crystal & space group & system & method & remark & result & experiment \\
\hline
uvarovite (Ca3Cr2Si3O12) & - & - & vdW-DF-cx & - & site-resolved spin magnetic moment of Cr 2.39 μB & - \\
BaV2O5(SeO3) & Pnma, no. 62 & - & revPBE & it relaxed far from the starting structure & lattice parameter a 13.675 Å; unit cell dimension b 5.444 Å; unit-cell parameter c 11.417 Å & a = 13.929, b = 5.379, c = 8.985 Å (296 K, diffraction, on the paper's own axes) \\
W10O29 & P2/m & - & BEEF-vdW & - & ΔE_f -2.14 eV per atom & formation enthalpy = -16200 kJ/mol for W20O58 (monoclinic) \\
CuAl2-type Mn2B & - & - & optB88-vdW & - & site-resolved spin magnetic moment of Mn 1.13 μB; site-resolved spin magnetic moment of B 0.00 μB & - \\
hexagonal Pd2Ge & P-62m, no. 189 & - & rev-vdW-DF2 & - & magnetization M 0.00 μB per atom & - \\
Pb4Ga4GeS12 & P-421c, no. 114 & - & r2SCAN & - & ΔE_f -0.74 eV per atom & - \\
L12 ThRh3 & - & - & PBE & - & cell volume per atom 17.6 A^3/atom & volume = 17.73 Å³/atom (diffraction) \\
sellaite (MgF2) & - & on the r2SCAN structure & r2SCAN with independent particles and HSE06's gap & - & high-frequency relative permittivity 1.89 & electronic permittivity = 1.91 (rutile) \\
Co2TiGa & Fm-3m, no. 225 & - & vdW-DF-cx & - & magnetization M 0.25 μB per atom & saturation moment per atom = 0.205 μB (L2_1) \\
hcp Mg & - & - & LDA & - & lattice parameter a 3.132 Å; unit-cell parameter c 5.087 Å & a = 3.21, c = 5.21 Å (hcp, 298 K) \\
Y3Sc2Al3O12 & Ia-3d & - & RPBE & - & ΔE_f -3.20 eV per atom & - \\
zinc-blende CdTe & F-43m, no. 216 & - & PBE0 & - & cell volume per atom 35.4 A^3/atom & volume = 34.01 Å³/atom (diffraction) \\
rock-salt EuS & Fm-3m, no. 225 & - & BLYP & - & ΔE_f -2.24 eV per atom & formation enthalpy = -2.298 eV/atom \\
D8m Cr5Si3 & - & - & r2SCAN & - & ΔE_f -0.19 eV per atom & formation enthalpy = -0.2739 eV/atom (298 K) \\
CuV2S4 & Fd-3m, no. 227 & - & HSE06 & - & theoretical electronic band gap 0.00 eV & band gap = 0 eV (spinel, a metal, no gap) \\
YB4 & P4/mbm, no. 127 & - & r2SCANh & - & lattice parameter a 7.093 Å; unit-cell parameter c 4.015 Å & a = 7.111, c = 4.017 Å \\